## SrZrO3 [Imma]
MACE-MPA-0 (machine-learned potential) results
formation enthalpy: -3.40 eV/atom
experiment: SrZrO3 (Pnma): formation enthalpy = -1767.3 kJ/mol (298 K)

## Cd2 Pb1 S2 Se1 [P3m1]
PET-MAD-S 1.6 (machine-learned potential) results
formation enthalpy: -0.66 eV/atom

## Li2MnRhF7 [Ima2]
PBE+U results
formation enthalpy: -2.63 eV/atom

## Ag6AlSb [Pmm2]
DFT-LDA results
remark: doubtful: it includes the strain energy of another functional's geometry
formation enthalpy: -0.01 eV/atom

## Hf1 O6 Sr2 Ti1 [I4/m]
SevenNet-l3i5 (machine-learned potential) results
formation enthalpy: -3.26 eV/atom

## Al1 Ga3 In1 P5 [R3m]
r²SCAN results
formation enthalpy: -0.51 eV/atom

## Ge2 Hg3 K2 Se8 [C2]
r²SCAN+D3(BJ) results
remark: doubtful: it includes the strain energy of another functional's geometry
formation enthalpy: -0.58 eV/atom

## tungsten triselenide [P-421m]
r²SCAN+D3(BJ) results
formation enthalpy: -0.01 eV/atom

## Hf2 O6 Sn1 [Immm]
GGA-PBEsol results
remark: doubtful: it includes the strain energy of another functional's geometry
formation enthalpy: -2.82 eV/atom

## Ti3Ta2 [P3m1]
rSCAN results
remark: doubtful: it includes the strain energy of another functional's geometry
formation enthalpy: 0.13 eV/atom

## Hf4TiC5 [Immm]
MACE-MPA-0 (machine-learned potential) results
formation enthalpy: -0.97 eV/atom

## Hf3 N8 Si3 [Pm]
PET-OMat-S (machine-learned potential) results
formation enthalpy: -1.22 eV/atom

## Cl1 I1 Se1 Sn1 [Cm]
r²SCAN results
remark: doubtful: it includes the strain energy of another functional's geometry
formation enthalpy: -0.35 eV/atom

## Ga1 Ni1 O5 Sr2 [Ima2]
PBE+U results
formation enthalpy: -2.36 eV/atom

## ordered In0.5Al0.5O [R-3m]
SevenNet-l3i5 (machine-learned potential) results
formation enthalpy: -1.97 eV/atom

## ordered HgS0.5Se0.5 [P3m1]
PET-MAD-S 1.6 (machine-learned potential) results
formation enthalpy: -0.23 eV/atom

## HfZrTiO6 [P3m1]
GGA-PBE results
remark: doubtful: it includes the strain energy of another functional's geometry
formation enthalpy: -3.21 eV/atom

## ordered Cd0.2Zn0.8Te [I-4m2]
AM05 results
remark: doubtful: it includes the strain energy of another functional's geometry
formation enthalpy: -0.38 eV/atom

## Be3 In1 [P-6m2]
r²SCAN results
formation enthalpy: 0.70 eV/atom

## Mg2 Pt1 [Fm-3m]
SCAN results
formation enthalpy: -0.80 eV/atom
experiment: Mg2 Pt1 (I4/mcm): formation enthalpy = -195.6 kJ/mol (powder, 298 K, solution calorimetry in tin)

## F18 Na6 Ti2 V1 [P-3m1]
PBE+U results
formation enthalpy: -3.35 eV/atom

## I1 In1 P1 Sc1 [P4mm]
DFT-LDA results
formation enthalpy: -0.72 eV/atom

## Ag1 W1 [Cmmm]
MACE-MPA-0 (machine-learned potential) results
remark: doubtful: it relaxed to a cell whose proportions differ from the given one's by over 8%
formation enthalpy: 0.66 eV/atom

## In1 N1 P1 Sc1 [P3m1]
PET-OMat-S (machine-learned potential) results
formation enthalpy: -0.67 eV/atom

## Nb1 O8 Ta1 Zr2 [P-4m2]
GGA-PBE results
remark: doubtful: it includes the strain energy of another functional's geometry
formation enthalpy: -2.84 eV/atom

## As1 Cl4 Cs1 [Cmmm]
PET-OMAD-S (machine-learned potential) results
formation enthalpy: -1.08 eV/atom

## Mg1 O2 Sn1 [P4mm]
rVV10 results
formation enthalpy: -1.91 eV/atom

## indium(II) sulfide [Pnnm]
WC results
remark: doubtful: it includes the strain energy of another functional's geometry
formation enthalpy: -0.52 eV/atom
experiment: formation enthalpy = -138.1 kJ/mol (298.15 K)

## SrLaZnNbO6 [F-43m]
r²SCAN results
remark: doubtful: it includes the strain energy of another functional's geometry
formation enthalpy: -2.96 eV/atom

## Al1 N1 Zr2 [P63/mmc]
GGA-PBEsol results
formation enthalpy: -1.21 eV/atom

## B4 N1 P3 [P-43m]
GGA-PBEsol results
formation enthalpy: -0.33 eV/atom

## gadolinium manganite [R-3c]
GGA-PBE results
remark: not the ground state
formation enthalpy: -2.55 eV/atom